## AlC₂Hf₄Si [P-6m2, No. 187]
GGA-PBEsol results
energy of formation: -0.80 eV per atom

## γ-TeO2 [P212121], +1.5% shear strain between [010] and [001]
DFT-LDA results
remark: doubtful: it relaxed to a cell whose proportions differ from the given one's by over 8%
theoretical smallest direct gap: 2.989 eV
measured: unstrained TeO2 (alpha-TeO2 (paratellurite), P41212): smallest direct gap = 3.79 eV (powder, diffuse reflectance spectroscopy)

## Ge₇SiSn₄ [P3m1, No. 156], -3% biaxial strain in the (0001) plane, other dimensions held
GFN1-xTB (tight binding) results
energy relative to the unstrained cell: 22.09 meV/atom
mean in-plane stress, positive in tension: -4.583 GPa

## SiSn [P63mc], -1.5% biaxial strain in the (0001) plane, other dimensions held
DFT-LDA results
lowest optical phonon at the zone centre (negative if imaginary): 36.98 cm⁻¹

## CGeSi₁₀ [P3m1, No. 156], -3% biaxial strain in the (0001) plane
MACE-MPA-0 (machine-learned potential) results
energy relative to the unstrained cell: 18.52 meV/atom
mean in-plane stress, positive in tension: -5.217 GPa

## Sr4AgAs [P2/m], on the lattice of Ba4AgAs
rVV10 results
density of states within about 0.2 eV of the Fermi level: 0.770 states/eV per atom

## F₆HfNb [Fm-3m, No. 225]
r²SCAN results
remark: doubtful: a missing or small moment may come from starting with too little spin, or none
volume: 17.9 Å³ per atom

## AlY₃Zn₂ [P4/mmm, No. 123]
r²SCAN results
remark: without LO-TO splitting
top optical phonon: 240 cm⁻¹

## Au₃Zr [I4/mmm, No. 139]
GGA-PBEsol results
elastic constant C13: 162.8 GPa
elastic constant C33: 193.5 GPa
elastic constant C44: 84.28 GPa
Drude plasma energy (mean over directions): 5.163 eV
Drude plasma energy (in the basal plane): 5.503 eV
Drude plasma energy (along c): 4.405 eV

## δ-Al₃Ni₂
PET-OMat-S (machine-learned potential) results
energy of formation: -0.61 eV per atom
measured: formation enthalpy = -282.6 kJ/mol (δ)

## Co₄RuSi₄W [Cmmm, No. 65]
HSE results
energy of formation: 0.07 eV per atom

## CV2 [P-3m1], +1.8% shear strain between [0001] and [1-100]
GGA-PBEsol results
lowest optical phonon at the zone centre (negative if imaginary): 210.8 cm⁻¹

## Ge₂LuTa₂ [I4/mmm, No. 139]
MACE-MPA-0 (machine-learned potential) results
volume: 19.0 Å³ per atom

## Cl₂CsIn [C2/c, No. 15]
DFT-LDA results
hole mass (harmonic mean over directions): 0.801 m_e

## BiIn₂LaTe₄ [P2/m, No. 10]
HISS results
theoretical smallest direct gap: 1.024 eV

## Be₂HgS₄Zn [P-42m, No. 111]
r²SCAN results
lowest optical phonon at the zone centre (negative if imaginary): 67.48 cm⁻¹

## Se₃Sn₂Sr [P-3m1, No. 164]
HSE03 results
theoretical band gap: 0.64 eV

## MnCo3Ga2 [P2/m]
DFT-LDA results
density of states within about 0.4 eV of the Fermi level: 0.739 states/eV per atom
spin polarisation near the Fermi level: 32.27 %
largest spin moment on one atom: 2.845 μB

## GeS₂ (germanium disulfide) [P2₁/c, No. 14]
rVV10 results
highest zone-centre vibration of the computed cell: 398.3 cm⁻¹

## KO₃ (potassium ozonide) [P2₁, No. 4]
r²SCAN+rVV10 results
volume: 14.3 Å³ per atom
measured: KO3 (I4/mcm): volume = 16.35 Å³/atom (diffraction)

## GeSi₄Sn₃ [Pmm2, No. 25], at 2 GPa
SCAN+rVV10 results
volume: 24.4 Å³ per atom

## AlLiO₆Pb₂ [R3, No. 146]
r²SCAN-L results
volume: 11.5 Å³ per atom

## Y3Ir2Au [P4/mmm]
r²SCAN+D3(BJ)-ATM results
volume: 20.8 Å³ per atom

## Al₂HfMn₃ [P4/mmm, No. 123]
HSE results
volume: 16.8 Å³ per atom